First-principles data

Ti2Ag2CoCuAl2 (P-4m2) | PET-OMat-S (machine-learned potential) (remark: without LO-TO splitting) | maximum zone-center phonon frequency (no LO-TO splitting) 288 cm-1
TaNbW2Si4C8 (Cm) | r2SCAN | DOS within ~0.4 eV of E_F 0.307 states/eV per atom
CuFeO₂ (No. 194), parallel spins | PBEsol+SOC | largest atomic spin magnetic moment 1.007 μB | largest single-atom μ_orb (magnitude) 0.113 μB [expt.: CuFeO2 (R-3m): ordered moment 4.4 μB (for Fe, by neutron diffraction)]
Sc3Cu4 (I4/mmm), -0.8% biaxial strain in the (001) plane | HISS | DOS within ~0.2 eV of E_F 0.349 states/eV per atom | spin polarisation near the Fermi level 19.58 % | largest atomic spin magnetic moment 0.318 μB
Ti6CoPt (I4/mmm), +2% biaxial strain in the (001) plane | r2SCAN+SOC (remark: doubtful: the average over energy may be far from the value at the Fermi level itself, and can even change the other way) | DOS within ~0.2 eV of E_F 1.229 states/eV per atom
HfZr₂CrC₄ (No. 2), P1̄ ordering | r2SCAN | magnetic moment per atom 0.24 μB per atom
Fe2Co3PtNi2 (Cmmm) | HISS | DOS within ~0.2 eV of E_F 0.287 states/eV per atom | spin polarisation near the Fermi level -48.19 % | largest atomic spin magnetic moment 3.323 μB
CdZn3S2Se2 (Cmm2), on the lattice of PbZn3S2Se2 | PBEsol | bulk elastic modulus 45 GPa